| formula | symmetry | functional | atomic volume [Å³ per atom] | experimental value |
|---|---|---|---|---|
| Zn₃Cd₂HgS₆ | Pm | DFT-PBEsol | 22.0 | - |
| Hf₂Zr₂NbC₃N₂ | Imm2 | PET-MAD-S 1.6 (machine-learned potential) | 12.1 | - |
| MnCoSi | Pnma | DFT (LDA) | 10.9 | volume 12.34 Å³/atom (diffraction) |
| Pd3Pt2NiSi2Ge | Pm | DFT-r2SCAN | 14.1 | - |
| In₃AlGa₂P₃As₃ | P31m | PBE+D3(BJ) | 24.1 | - |
| MnP-type nickel monosilicide | - | SevenNet-0 (machine-learned potential) | 12.2 | volume 12.10 Å³/atom (diffraction) |
| PtNiSi₂ | Pmc2₁ | DFT-r2SCAN | 13.5 | - |
| RhPbBi | Ima2 | DFT-PBEsol | 22.2 | - |
| WMoSSe₃ | Cm | MACE-MPA-0+D3(BJ) (machine-learned potential) | 19.7 | - |
| Al₃GaSb₄ | P4̄3m | PET-MAD-S 1.6 (machine-learned potential) | 29.4 | - |
| B2 CoFe | Pm3̄m | DFT-PBEsol | 11.0 | volume 11.66 Å³/atom (diffraction) |
| MgCd₃O₄ | Amm2 | MACE-MPA-0 (machine-learned potential) | 16.5 | - |